First-principles data

Calculations on IrSCl3 (Cm, no. 8) with HSE06 yield a theoretical band gap of 3.27 eV.
With PBE, we obtain for hexagonal Rb2MnF6 a volume per atom of 17.6 Å3/atom. Experiment gives it a volume of 15.67 Å³/atom (diffraction).
Calculations on V12Ga (I4/m, no. 87) with PBE yield a volume per atom of 13.6 Å3/atom.
Calculations on NaB2F7 (C2/c, no. 15) with r2SCAN yield a volumetric mass density of 2.01 g/cm3, an energy relative to competing phases of 0 meV/atom and an E_coh of 5.07 eV/atom.
Calculations on LiCuNbO4 (C2/c, no. 15) with r2SCAN yield a magnetization M of 0.00 μB/atom.
Calculations on Na2WTcO6 (P-1, no. 2) with r2SCAN+U yield a volumetric mass density of 5.71 g/cm3 and an energy relative to competing phases of 73 meV/atom.
Calculations on WRe2C (Pnma, no. 62) with r2SCAN yield a volume per atom of 12.5 Å3/atom.
With r2SCAN, we obtain for La5S8I15 (P1, no. 1) a volume per atom of 41.0 Å3/atom.
Calculations on Tl4SnSBr4 (Pm, no. 6) with r2SCAN+rVV10 yield an E_form of -0.79 eV/atom.
With r2SCAN+U+rVV10, we obtain for KMnF4 (P-1) a max. atomic moment of 3.27 Bohr magnetons, a magnetization of 0.00 T and an energy gain of the FM state over the most stable alternative spin configuration of -7 meV per magnetic atom. In experiments on KMnF4 (phase not stated), the ordered moment is 2.83 μB (for Mn, 1.5 K, neutron powder diffraction).
With r2SCAN+U, we obtain for WCl3 (R-3, no. 148) a max. atomic moment of 1.91 Bohr magnetons, a magnetization of 0.00 T and an energy gain of the FM state over the most stable alternative spin configuration of -21.4 meV per magnetic atom.
With r2SCAN+rVV10, we obtain for Cr(BF4)F (P2/c, no. 13) a magnetization M of 0.00 μB/atom.